Calculated properties

Within HSE06+BSE, CdZrF6 (P-31c) is found to have an E_b (lowest direct exciton) of 2.180 eV, a lowest optically allowed excitonic transition energy of 6.016 eV and a n_BSE(589 nm) of 1.539. HgZn6Se7 (R3m, No. 160) was studied in HSE, where its calculated density equals 5.661 g/cc, its ⟨d_NN⟩ equals 2.478 Å, its length of lattice vector a equals 4.073 Å, its unit-cell parameter c equals 70.16 Å and its avg. NN distance at the Hg site (4 neighbors) equals 2.620 Å. Within r²SCAN+rVV10, CaLa3Pd2Si2 (P1) (remark: doubtful: it includes the strain energy of another functional's geometry) is found to have a formation energy of -0.75 eV/atom. BaIr2In5 (Immm, No. 71) was studied in LDA (remark: doubtful: it includes the strain energy of another functional's geometry), where its formation energy equals -0.28 eV/atom. HfTi4N5 (I4/mmm, No. 139) was studied in HSE, where its atomic volume equals 9.9 Å^3/atom. Within PET-OMAD-S (machine-learned potential), Pd2In3 (P-3m1) (-1% biaxial strain in the (10-10) plane) is found to have an E(ε) − E(0) of 1.976 meV per atom and a mean in-plane stress σ_∥ (positive = tensile) of -1.635 GPa. MgSn3PbSe5 (Cm) (+1% uniaxial strain along [001], other dimensions held) was studied in HSE, where its calculated E_g^dir equals 0.855 eV. Within HSE, Mg4Mn3S6Se (R3m, No. 160) is found to have a formation energy of -1.35 eV/atom. Zr8Zn2GaPd (P422, No. 89) was studied in GGA-PBEsol, where its atomic volume equals 19.5 Å^3/atom. La3B2C2N2 (C2/m, No. 12) was studied in HSE (remark: doubtful: it includes the strain energy of another functional's geometry), where its formation energy equals -0.85 eV/atom. Within r²SCAN, Mg4CuPdGe2 (P-6m2, No. 187) is found to have a formation energy of -0.23 eV/atom. Within SCAN+rVV10, Sc5AgAu4 (P4/mmm, No. 123) (remark: doubtful) is found to have a DOS within ~0.2 eV of E_F of 0.601 states/eV per atom. Within PET-OMat-S+D3(BJ) (machine-learned potential), C2H6Br5SeTa (Cmc21, No. 36) (external pressure of 2 GPa) is found to have an atomic volume of 17.3 Å^3/atom. Within r²SCAN, NbMoTi2O8 (C222) (-4.5% biaxial strain in the (001) plane) is found to have a calculated band-gap energy of 0.00 eV. Within r²SCAN, Ga3AlAs4 (Cm, No. 8) is found to have an atomic volume of 22.8 Å^3/atom. Pb3STe2 (P-3m1) was studied in N12, where its atomic volume equals 31.2 Å^3/atom. Within r²SCAN, MoPt5Cu4 (P4/mmm) is found to have a bulk modulus B_0 of 224 GPa. Within rev-vdW-DF2, NbMoSeTe3 (P-6m2) is found to have a DOS within ~0.4 eV of E_F of 0.541 states/eV per atom. Within GGA-PBEsol, Ti4NiAl5 (P4/mmm, No. 123) is found to have a lowest optical phonon frequency at Γ (imaginary shown as negative) of 87.98 cm^-1. Hf5Ni3 (P4/mmm) was studied in PET-OMat-S (machine-learned potential), where its G_VRH equals 43.54 GPa, its polycrystalline Young's modulus (Hill) equals 117.5 GPa, its C11 equals 191.3 GPa, its C12 equals 90.73 GPa, its C13 equals 109.0 GPa and its C33 equals 166.0 GPa. wilkmanite (Ni3Se4) (C2/m, No. 12) was studied in HSE, where its atomic volume equals 16.4 Å^3/atom. When it is measured, the volume is 16.79 Å³/atom (diffraction). Within GGA-PBEsol, Ti3NbRu3Co (P4mm, No. 99) is found to have a DOS within ~0.2 eV of E_F of 0.563 states/eV per atom, a spin polarisation of the electronic states near the Fermi level of 15.53 %, a maximum spin magnetic moment on a single atom of 1.157 Bohr magnetons, a MAE (positive for easy axis) of 0.003 meV per atom, a K_MCA (> 0 for an easy axis) of 0.031 MJ/m³ and an orbital magnetic moment of the most magnetic element of 0.056 Bohr magnetons. TaNbRu4Co2 (Pmm2, No. 25) was studied in SevenNet-0 (machine-learned potential), where its atomic volume equals 14.0 Å^3/atom. Within r²SCAN, LaY3Zn3Ga (R-3m, No. 166) (ordered R-3m structure with 25% unlike-atom pairs) is found to have a DOS within ~0.4 eV of E_F of 0.761 states/eV per atom and a ΔE relative to the R3m ordered structure (50% unlike pairs) of -5.151 meV per atom.